Calculated properties

1. AgIn$_3$Mg$_3$Pd$_2$ (P$\bar{6}$2m): PBE enthalpy of formation -0.36 eV per atom
2. Br$_4$OPaTl (C2/m): r²SCAN+rVV10 crystal density 6.02 g/cm^3, energy above the convex hull of competing phases -22 meV atom⁻¹, E$_{coh}$ 4.45 eV per atom
3. stephanite (Ag$_5$S$_4$Sb): HSE06 enthalpy of formation -0.18 eV per atom
4. rock-salt CaO (Fm$\bar{3}$m): HSE06 computed VBM–CBM gap 5.31 eV; vs observed: band gap = 7.0 eV
5. HgIn2SiTe4 (I-42m): r²SCAN+rVV10 net spin moment 0.00 μB per atom
6. NiPSc (Pnma): r²SCAN, from the Fermi surface directionally averaged Drude plasma energy 0.73 eV
7. AgAlI$_4$ (I4$_1$/a): r²SCAN+rVV10 net spin moment 0.00 μB per atom
8. YPd2In (Fm-3m): r2SCAN ħω_p (r²SCAN) 5.91 eV, electrical resistivity of a square nanowire 8 nm wide at 300 K (r2SCAN) 32.2 μΩ·cm, phonon-limited resistivity at 77 K from the Ziman formula (r2SCAN) 4.99 μΩ·cm, r2SCAN phonon-limited TCR at 300 K 0.34 % per K, Drude relaxation time at 300 K (r2SCAN) 6.3 fs, ratio of the largest to the smallest principal resistivity calculated with r2SCAN 1
9. Al$_3$Ga$_5$O$_{16}$Sr$_4$ (P1): r2SCAN crystal density 4.33 g/cm^3, energy above the convex hull of competing phases 8 meV atom⁻¹, E$_{coh}$ 5.55 eV per atom
10. Ge$_2$Ru$_2$Yb (I4/mmm): r2SCAN net spin moment 0.00 μB per atom
11. F$_2$OTi (P2/m): r2SCAN crystal density 3.05 g/cm^3, energy above the convex hull of competing phases 35 meV atom⁻¹, E$_{coh}$ 5.85 eV per atom; vs observed: F2OTi (cubic, Pm-3m): density = 3.09 g/cm³ (X-ray diffraction)
12. InO$_3$Ti (P$\bar{3}$1m): r²SCAN with independent particles and G0W0's gap electronic contribution to the relative permittivity at the independent-particle level 4.20
13. BrOY (P4/nmm): r²SCAN+rVV10 crystal density 5.08 g/cm^3, E$_{coh}$ 6.16 eV per atom
14. Ca$_6$O$_8$Zr (Fm$\bar{3}$m): r2SCAN computed VBM–CBM gap 4.63 eV
15. AlCsF$_4$ (P$\bar{6}$2m): r2SCAN high-frequency dielectric constant ε$_∞$ 2.08, lowest zone-centre optical mode frequency 51 cm⁻¹, highest Γ-point phonon frequency including LO–TO splitting 730 cm⁻¹, average polar-mode frequency ⟨ω⟩ 100 cm⁻¹
16. Nb$_2$O$_{13}$Ti$_4$ (C2/c): r2SCAN net spin moment 0.00 μB per atom